Calculated properties

When HfTiAsSb (P3m1) (P3m1 order with 25% unlike pairs) is calculated with DFT (PBEsol), the volume per atom is 20 Å^3/atom. When BaTiO3 (BTO) (I4/m, tetragonal) is calculated with DFT (PBEsol), the volume per atom is 15 Å^3/atom. When BaTiO3 (R3m) is measured, the volume is 12.84 Å³/atom (diffraction).